DFT results

Compound & Symmetry & Case & Theory & Remark & Result & expt. \\
\hline
LiMgB3C3 & P6322 & - & HSE06 & - & theoretical minimum direct band gap 1.70 eV & - \\
CsInO2 & I-42d & - & r2SCAN & - & G 18 GPa; modulus of elasticity in tension 48 GPa & - \\
MgZnBeTe3 & Cc & - & r2SCAN+rVV10 & - & magnetization M 0.0 μB per atom & - \\
TiGe4Te5 & Cm & - & r2SCAN+D4 & - & theoretical energy band gap 0.3 eV & - \\
Na3NiHfV3O12 & Ia-3 & - & HSE06 & - & theoretical energy band gap 4.3 eV & - \\
Ba2Sc3Sn2O2 (107) & I4/mmm & - & r2SCAN & - & work function 2.4 eV & - \\
Ni16Si8C & P-1 & no spin & r2SCAN & - & cell volume per atom 11 Å³/atom & - \\
Ca6Cd2As2S5 & R-3m & - & r2SCAN & - & ΔHf -1.9 eV/atom & - \\
SrLu2Ga2OS6 (2-1-11) & P312 & - & r2SCAN+rVV10 & - & surface energy per unit area 0.6 J/m^2 & - \\
GeSi19C20 & Pm & - & HSE06 & - & theoretical electronic band gap Eg with SOC included 3.10 eV & - \\
Li2CdSnS4 & C2/m & (001) surface & r2SCAN+rVV10 & - & ionisation energy I at the semilocal level 6.41 eV; EA (semi-local DFT) 4.34 eV & - \\
Pd4Sn & R-3m & (0001) surface & the study of adsorption in HSE06 (starting from r2SCAN's structures) & - & HSE06 adsorption energy of H -0.56 eV; HSE06 adsorption energy of S -0.38 eV; ΔΔE_ads(H − S) from HSE06 hybrid DFT -0.18 eV & - \\
Sr2HfTe4 & Pbam & (001) surface & r2SCAN+rVV10 & - & surface energy per unit area 0.5 J/m^2 & - \\
Mg2Au3SbO6 & C2/m & - & the Wannier-Mott model (on r2SCAN's masses and permittivity) & by the Wannier-Mott model & theoretical exciton binding energy included in the optical gap 0.18 eV & - \\
SnGe8S12 & P312 & - & r2SCAN & - & cell volume per atom 27 Å³/atom & - \\
Ba2LaCu2TaO9 & P4/mmm & - & r2SCAN & - & maximum atomic magnetic moment μ_max 0.62 μ_B; saturation magnetic polarisation Js 0.00 T; abs((N_↑ − N_↓)/(N_↑ + N_↓)) at EF 0.00 %; energetic preference for ferromagnetism over the lowest-lying alternative ordering -40 meV per magnetic atom & - \\
Na2AuAs & Cmcm & - & r2SCAN+rVV10 & - & G 19 GPa; modulus of elasticity in tension 49 GPa & - \\
CoTe3 (10-10) & P-31m & spin polarisation off & r2SCAN+rVV10 & - & surface energy per unit area 0.5 J/m^2 & - \\
lutetium pyrogermanate (Lu2Ge2O7) & C2/m & - & r2SCAN+U & - & ρ_calc 6.76 g cm⁻³ & - \\
niobium-germanium (Nb3Ge) & P4/mmm & - & r2SCAN & - & cell volume per atom 18 Å³/atom & Nb3Ge (Pm-3n): volume 17.25 Å³/atom (diffraction) \\
lead(II) sulfide (PbS) & P4/mnc & - & r2SCAN+rVV10 & - & ρ_calc 7.54 g cm⁻³; energy relative to competing phases 70 meV atom⁻¹; cohesive energy Ec 3.69 eV/atom & PbS (Fm-3m): cohesive energy 574.2 kJ/mol (298.15 K, atomisation enthalpy at 298 K); PbS (rock salt, Fm-3m): density 7.6 g/cm³ (300 K) \\
KV3S6 & P-62m & - & r2SCAN & - & magnetization M 0.0 μB per atom & - \\
Tl2W3O12 & Pbcn & - & r2SCAN+U & - & mass loss as O2 in the first decomposition step 2.0 % & - \\
Sn2Te5 & C2/m & - & r2SCAN+rVV10 & - & theoretical energy band gap 0.2 eV & - \\
Sc29S35 & R-3 & - & r2SCAN & - & G 39 GPa; modulus of elasticity in tension 96 GPa & - \\
InAlS2 & C2/c & - & r2SCAN & - & ρ_calc 3.36 g cm⁻³; energy relative to competing phases 67 meV atom⁻¹; cohesive energy Ec 3.92 eV/atom & - \\
CsRbCu2TiSnO6 & P21/m & - & r2SCAN+rVV10 & - & cell volume per atom 18 Å³/atom & - \\
VPP ((VO)2P2O7) & Pbcn & - & r2SCAN+U & - & ΔHf -2.5 eV/atom & - \\
Ca2PbSnSi2O10 & P21 & - & HSE06 & - & theoretical energy band gap 3.2 eV & - \\
Ba2AlB4O9Cl & P42nm & - & r2SCAN & - & bulk modulus B 61 GPa & - \\
AgBiF4 (112) & I41/amd & - & r2SCAN & - & ionization potential (IP) 6.5 eV & - \\
LiFeO2 & P63mc & - & HSE06 & - & ΔHf -1.9 eV/atom & LiFeO2 (alloy, Fm-3m): formation enthalpy -750.7 kJ/mol (solution calorimetry) \\